{"compound": "rubidium cadmium oxide (Rb2CdO2)", "space_group": "Pbcn, orthorhombic", "method": "HSE06", "calculated bandgap [eV]": 2.7}
{"compound": "Tc2Lu Laves phase", "method": "r2SCAN", "net spin moment [Bohr magnetons per atom]": 0.0}
{"compound": "manganese oxide (MnO2)", "space_group": "Pbca, orthorhombic", "experiment": "MnO2 (pyrolusite, P42/mnm): bulk modulus 260 GPa (isothermal)", "method": "r2SCAN", "incompressibility [GPa]": 217}
{"compound": "Co4Ge3Sb6Se3", "space_group": "R-3, rhombohedral", "method": "r2SCAN+rVV10", "cell volume per atom [Å³ per atom]": 21}
{"compound": "Sr3Ga2V3O12", "space_group": "Ia-3d", "method": "r2SCAN", "incompressibility [GPa]": 136}
{"compound": "titanium carbide (Ti3C)", "space_group": "P-3m1, trigonal", "system": "(10-12) facet", "method": "PBEsol", "γ_surf [J m-2]": 2.3}
{"compound": "Ag2ZnSiSe4", "space_group": "I-4", "method": "HSE06", "calculated bandgap [eV]": 2.0}
{"compound": "YPd2Ga intermetallic", "space_group": "Pnma, orthorhombic", "method": "r2SCAN", "mass density [g cm⁻³]": 8.46, "decomposition energy (negative if stable) [meV per atom]": -16, "crystal binding energy relative to isolated atoms [eV atom⁻¹]": 4.71, "electronic DOS g(E_F) [per eV per atom]": 0.57}
{"compound": "(0 1 0)-oriented ordered MgSn0.5Si0.5N2 surface", "space_group": "Pc, monoclinic", "method": "r2SCAN", "IP [eV]": 4.6}
{"compound": "tungsten arsenide (W5As4)", "space_group": "I4/m, tetragonal", "method": "PBEsol", "mass density [g cm⁻³]": 13.53, "decomposition energy (negative if stable) [meV per atom]": 20, "electronic DOS g(E_F) [per eV per atom]": 0.37}
{"compound": "Ga2ZnGeN4", "space_group": "I-4, tetragonal", "experiment": "Ga2ZnGeN4 (alloy, P63mc): band gap 3.02 eV", "method": "HSE06", "calculated smallest valence-to-conduction band separation at the same k-point [eV]": 2.87}
{"compound": "barium gold zirconium oxide (Ba24AuZr5O36)", "space_group": "P-1, triclinic", "method": "r2SCAN0", "mass density [g cm⁻³]": 6.29, "decomposition energy (negative if stable) [meV per atom]": 68}
{"compound": "zirconium gallium silicide (Zr2GaSi3)", "space_group": "Pmma, orthorhombic", "method": "r2SCAN", "net spin moment [Bohr magnetons per atom]": 0.0}
{"compound": "hafnium nickel silicide (Hf2Ni3Si4)", "space_group": "Cmce, orthorhombic", "system": "(1 0 1) facet, no spin", "method": "r2SCAN", "γ_surf [J m-2]": 1.8}
{"compound": "tin oxide (Sn3O4)", "space_group": "P2_1/c, monoclinic", "method": "the study of doping limits (r2SCAN+rVV10, against HSE06's band edges)", "p-type doping limit relative to the valence band maximum [eV]": 0.11, "depth of the n-type pinning level below the bottom of the conduction band [eV]": -0.30, "lower of the two doping limits, each measured into the gap from its band edge [eV]": -0.30}
{"compound": "FeB2", "space_group": "Pnma", "experiment": "FeB2 (P6/mmm): volume 8.12 Å³/atom (diffraction)", "method": "r2SCAN", "cell volume per atom [Å³ per atom]": 7}